Calculated properties

According to HSE06+D3, CuC2N3 in Cmcm, No. 63 (+2% uniaxial deformation along [001]) has a lattice constant a of 3.570 Å, a lattice constant b of 6.156 Å, a lattice constant c of 15.95 Å, a density of 2.456 g/cm³, a mean distance to the nearest neighbour of 1.291 Å and a shortest distance from Cu to its first shell of neighbours of 1.811 Å. When CuC2N3 (Cmcm) is measured, a = 3.563, b = 6.111, c = 15.259 Å (293 K, powder X-ray diffraction, on the paper's own axes).
According to PBEsol, FeNiCo16 in C2/m has an energy of formation of 0.02 eV per atom.
At the HSE06+D3 level, skippenite (Bi2Se2Te) in R-3m (+4.5% biaxial strain in the (11-20) plane) shows a theoretical band gap of 1.23 eV. In the lab, unstrained Bi2Se2Te (alloy, R-3m) shows a band gap of 0.25 eV (ARPES at 10-80 K).
At the r²SCAN level, lanthanum bismuth sulfide (LaBiS) in P4/nmm, No. 129 ((001)-plane biaxial strain: -1.6%) shows a strain normal to the (001) plane of 0.606 %.
According to PBEsol, the W-Ru-Co compound W2Ru5Co in Amm2, No. 38 has a volume of 13.5 Å³ per atom.
According to LDA, magnesium scandium oxide (Mg2Sc6O) in Fm-3m, No. 225 (at a pressure of 6 GPa) has a volume of 18.1 Å³ per atom.
According to rVV10, SbS2H in R3m, No. 160 has a density of states within about 0.2 eV of the Fermi level of 0.715 states/eV per atom and a mean Fermi velocity of 4.124 10⁵ m/s.
According to PET-MAD-S 1.6 (machine-learned potential), HfZrS3 in C2/m has a volume of 20.1 Å³ per atom.